First-principles data

Crystal, Symmetry, System, Method, Remark, Result, experiment
BaZrTi2O7, "C2, #5", -, r²SCAN, -, ΔE_f -3.44 eV atom⁻¹, -
Al5CuSe6S2, "R3m, #160", -, PET-MAD-S 1.6 (machine-learned potential), -, bulk modulus B 81 GPa, -
Ti2RuNi2Si5, "P4/mmm, #123", -, PET-OMat-S (machine-learned potential), -, Voigt–Reuss–Hill shear modulus 27.10 GPa; Hill-averaged Young's modulus 77.03 GPa; elastic constant C11 214.1 GPa; elastic constant C12 114.0 GPa; elastic constant C13 148.0 GPa; elastic constant C33 226.4 GPa, -
21R-SiC, R3m, +4.5% shear strain between [1-100] and [0001], PBEsol, -, electron effective mass m* 0.45 m₀, "unstrained SiC (α, P63mc): electron mass 0.6 m_e (averaged effective mass)"
Ag4InSn2Sb, "Pmm2, #25", -, PBEsol, -, bulk modulus B 72 GPa, -
ordered Y2HfAs2.5P0.5, "Cm, #8", -1.2% uniaxial strain parallel to [010], MACE-MPA-0 (machine-learned potential), -, strain energy 1.324 meV per atom; axial stress under uniaxial loading (tensile positive) -1.578 GPa, -
C3Si, "Pmma, #51", -, LDA, -, calculated smallest direct gap 0.830 eV, -
chalcopyrite copper aluminum diselenide, "I-42d, #122", "(100) biaxial strain, ε = +1.5%", MS-B86bl, -, cell volume per atom 22.2 A^3/atom, unstrained CuAlSe2 (I-42d): volume 21.54 Å³/atom (diffraction)
antiperovskite Sr3GeO, "Pnma, #62", under 4 GPa pressure, LDA, -, cell volume per atom 22.8 A^3/atom, Sr3GeO (Pnma) at ambient pressure: volume 25.73 Å³/atom (diffraction)
Zr3Pd5, "P4/mmm, #123", -, PET-OMat-S (machine-learned potential), -, cell volume per atom 17.8 A^3/atom, -
Sn3Bi4, "P-43m, #215", under 2 GPa pressure, SCAN, -, cell volume per atom 35.2 A^3/atom, -
La3PtGa5, P-62m, -, r²SCAN, -, a 7.293 angstrom; c-axis lattice parameter 4.417 angstrom; mass density 7.839 g/cc; average nearest-neighbour interatomic distance 2.871 angstrom, -
C6H12Se2, "P-1, #2", -, HSE06+D3, -, cell volume per atom 10.8 A^3/atom, -
Sc4CoCu3, "P4/mmm, #123", -, HSE06, doubtful, net magnetization 0.10 μB/atom, -
NbW2MoS8, "P3m1, #156", +1.2% uniaxial strain parallel to [1-100], r²SCAN+rVV10, -, calculated E_g 0.00 eV, -
RhSn2, "I4/mcm, #140", "(001) biaxial strain, ε = -1%", r²SCAN, doubtful, strain energy 2.718 meV per atom, -
InCrFCl2, "P4/mmm, #123", "spiral order, spins rotating in 120° steps", LDA, -, net magnetization 0.00 μB/atom, -
Bi2Sb4SeTe8, "Cm, #8", "(001) biaxial strain, ε = +1.2%", r²SCAN+D3(BJ), -, calculated smallest direct gap 0.421 eV, -
Nb2MoO8, "Cmm2, #35", -, r²SCAN, -, cell volume per atom 14.0 A^3/atom, -
BeCdHgSe3, "P3m1, #156", "(0001) biaxial strain, ε = +1%", PBEsol, doubtful: the gap is so narrow that the bands may be inverted, hole eff. mass (directional harmonic avg.) 0.106 m₀, -
Sc2Co9Ga, "P4/mmm, #123", -, PBEsol, -, density of states within about 0.4 eV of the Fermi energy 1.368 states/eV per atom; spin polarisation of the electronic states near the Fermi level -68.77 %; largest on-site spin moment 1.616 μB, -
La3Zr3Pd8, "R3, #146", keeping the La3Y3Pd8 lattice, HSE06, -, density of states within about 0.4 eV of the Fermi energy 0.533 states/eV per atom, -
Ca5Ir3S12, "P-62m, #189", -0.8% uniaxial strain parallel to [1-100], r²SCAN, -, a 11.20 angstrom; c-axis lattice parameter 3.712 angstrom; mass density 4.755 g/cc; average nearest-neighbour interatomic distance 2.488 angstrom; shortest Ca–X distance (X in the first shell) 2.749 angstrom; maximum first-shell bond length around calcium 2.931 angstrom, -
half-Heusler ZrPtPb, -, -, LDA, -, cell volume per atom 21.5 A^3/atom, -